At the WC level, the (0001) face of hcp Ag (7.1 Å thick film) shows an electronic density of states near the Fermi level (within about 0.2 eV) of 0.302 states/eV per atom.

At the revPBE level, a (110) film of Mo (about 9 Å thick, with W for the outermost Mo) shows a theoretical band gap of 0.00 eV.

According to PBE+D3(BJ), Hf1 Se2 [P3̄m1] ((0001) biaxial strain, ε_∥ = -0.5%) has a cell length a of 3.697 angstrom and a lattice parameter c of 6.089 angstrom. Experimentally, unstrained Hf1 Se2 (CdI2 type, P-3m1) has a = 3.741 Å.

According to DFT-PBE, the point defect Zn_Pt (next to 2 Al, 4 Cu and 6 Pt) in Al2 Cu3 Pt5 [C2/m] (with 6.67% zinc) has an electronic density of states near the Fermi level (within about 0.4 eV) of 0.481 states/eV per atom.

At the vdW-DF-C09 level, Co6 Pd1 [C2/m] shows a magnetic moment of 1.47 Bohr magnetons per atom.

At the DFT-PBEsol level, the (010) surface of InGaAl2N4 [Cm] (4.8 Å film) shows an IP of 5.34 eV.

At the r²SCAN+SOC level, the neutral point defect V_W (site 1 of 2) in Mo1 Si8 W3 [C2/m] (36 atoms/cell) shows an electronic density of states near the Fermi level (within about 0.4 eV) of 0.092 states/eV per atom.

At the HSE06@PBE level, the (010) face of Al1 Ga2 In1 P4 [Cm] (5.9 Å thick film) shows a theoretical band gap of 1.88 eV.

At the DFT-r2SCAN level, the point defect Bi_Ti in Hf3 N2 Ti1 [Cc] (sublattice concentration 1/6) shows an electronic density of states near the Fermi level (within about 0.4 eV) of 0.470 states/eV per atom.

At the DFT-PBEsol level, Cl3 In4 N3 [Cm] shows an average distance d_avg from Cl to the 2 nearest atoms of 2.659 angstrom.

At the DFT-PBE level, the (101̄0) face of Ag1 Cl2 Li1 [R3̄m] (5.4 Å thick film) (remark: doubtful: it includes the strain energy of another functional's geometry) shows an E_surf of 0.14 J m-2.

At the AM05 level, the (100) surface of TiSnO4 [I-4m2] (5.8 Å film) shows an IP of 6.32 eV.

According to SevenNet-l3i5 (machine-learned potential), rock-salt LiCl [Fm3̄m] has a cell volume per atom of 17.2 Å^3/atom. When LiCl (Fm-3m) is measured, the volume is 17.00 Å³/atom (diffraction).

At the DFT-PBE level, Cs4 I12 Pb1 Sn3 [I4/m] shows an electron effective mass m* of 0.15 m_0.

At the DFT-PBEsol level, As1 Ga1 Ni2 [Pmn2₁] shows a formation energy from the elements of -0.38 eV/atom.

At the DFT-PBE level, Li2MnCoAs2 [P-4m2] (remark: doubtful) shows a magnetic moment of 0.28 Bohr magnetons per atom.